Within B3LYP, SrFe2As2 [I4/mmm] is found to have a calculated least direct gap of 1.26 eV. Within AM05, half-Heusler TiCoSb is found to have a lattice constant a of 5.813 Å. When it is measured, a = 5.872 Å (MgAgAs type (half-Heusler)). Ti$_5$Si$_3$ [P6$_3$/mcm] was studied in revTPSS, where its lattice constant a equals 7.418 Å and its lattice constant c equals 5.077 Å. Experimentally, it has a = 7.465 Å (hexagonal). pyrite-type MnTe$_2$ was studied in r²SCAN, where its volume equals 28 Å³ per atom. As measured, MnTe2 (Pa-3) has a volume of 27.89 Å³/atom (diffraction). Y3Sc2Al3O12 [Ia-3d] was studied in HSE06, where its formation energy equals -3.6 eV per atom. Within B3LYP, CsLu$_7$Se$_{11}$ [Cmce] is found to have a formation energy of -2.1 eV per atom. Mn2Al3Si3O11(OH)3 [P21/m] was studied in PBE0, where its calculated band gap equals 5.9 eV. rhombohedral PrAlO$_3$ was studied in r2SCAN+D4, where its formation energy equals -3.6 eV per atom.